First-principles data

rhombohedral InAlPAs (R3m, no. 160) | DFT-HSE06 | calculated VBM–CBM gap 2.14 eV
hexagonal Ti$_{6}$BSi$_{2}$ (P$\bar{6}$2m, no. 189) | DFT-PBE | calculated VBM–CBM gap 0.00 eV
Na2LiF3 (P-3m1) | HSE06@PBE | calculated VBM–CBM gap 8.69 eV
rhombohedral MgZnSi$_{2}$O$_{6}$ (R3, no. 146) | DFT-PBE | calculated VBM–CBM gap 3.93 eV
Mg$_{2}$Ge$_{3}$O$_{8}$, (100)-oriented slab, thickness: approx. 10 Å, indexing: ordered cell | HSE06@PBE | calculated VBM–CBM gap 4.95 eV
orthorhombic NiGe (001), film thickness 8.5 Å | DFT (LDA) | calculated VBM–CBM gap 0.00 eV
monoclinic Ga$_{3}$AlP$_{2}$As$_{2}$ (Pm, no. 6) | PBE0@PBE | calculated VBM–CBM gap 2.34 eV
rhombohedral Bi2Se3 (R-3m), sheet, 3 layers | HSE06@PBE | calculated VBM–CBM gap 0.87 eV; vs observed: Bi2Se3 (tetradymite-type, 6 quintuple layers, R-3m): optical gap = 0.5 eV (few layers, film, 6 layers, optical absorption)
BN (P-6m2), sheet, 3 layers | DFT-r2SCAN | calculated VBM–CBM gap 5.00 eV; vs observed: BN (P-6m2): optical gap = 6.15 eV (nanostructure, 1 layer, 4 K, deep-UV reflectance contrast)
SnGeSeTe (P4mm), (110) surface, 5.9 Å film | DFT-PBEsol | calculated VBM–CBM gap 0.78 eV
Sc3Al2N5 (C2/m) | B3LYP | calculated VBM–CBM gap 2.17 eV
InGaS3 (R3c) | PBE+D3 (remark: doubtful: the gap is so narrow that the bands may be crossed or inverted) | calculated VBM–CBM gap 0.12 eV; vs observed: InGaS3 (P61): band gap = 2.73 eV (imaging spectroscopic ellipsometry)
α-quartz SiO$_{2}$ (0001) (P3$_{2}$21, no. 154), film thickness 5.5 Å | DFT-PBEsol | calculated VBM–CBM gap 3.54 eV; vs observed: bulk SiO2 (hexagonal, P3121): band gap = 8.9 eV (direct)
brucite (MgH$_{2}$O$_{2}$), freestanding sheet, 2L | PBE0@PBE | calculated VBM–CBM gap 5.69 eV
tetradymite-type Sb$_{2}$SeTe$_{2}$, freestanding sheet, 2L | PBE+D3 | calculated VBM–CBM gap 0.38 eV; vs observed: bulk Sb2SeTe2 (R-3m): band gap = 0.34 eV (296 K, optical transmission)
Ba2ScTaO6 (P4/mmm) | HSEsol | calculated VBM–CBM gap 2.37 eV; vs observed: Ba2ScTaO6 (Fm-3m): band gap = 4.66 eV (powder, diffuse reflectance)